First-principles data

Compound, Space group, Case, Theory, Remark, Result, lab value
GaCd₃Sr₄, "Pmm2, No. 25", -, DFT-LDA, -, calculated band gap 0.00 eV, -
Fe3Au5, Cmmm, -, DFT (PBEsol), -, volume per atom 15.2 A^3/atom, -
C₁₀H₆N₄O₄, "Fmmm, No. 69", at 0.5 GPa, HSE06+D3(BJ), -, calculated band gap 3.09 eV, -
AgGaSe2, Ama2, -, DFT (PBEsol), -, volume per atom 24.6 A^3/atom, AgGaSe2 (I-42d): volume 24.26 Å³/atom (diffraction)
GaAl₂Mg, "I4̄m2, No. 119", -, MACE-MPA-0 (machine-learned potential), -, formation enthalpy -0.02 eV atom⁻¹, -
A15 Nb₃Ge, -, -1.5% biaxial strain in the (111) plane, AM05, "doubtful: the cells may differ in a second way, such as a distortion that only some of them made, so their differences needn't come from the stated change", DOS near EF (about ±0.2 eV) 1.290 states/eV per atom, -
Cu₃KRb₂Sb₂, "R3̄m, No. 166", -, HSE06 hybrid DFT, -, calculated Eg (direct) 1.889 eV; median photon energy of the optical transitions 3.931 eV, -
NbMo2Se2Te4, P3m1, -, DFT-LDA, -, formation enthalpy -0.50 eV atom⁻¹, -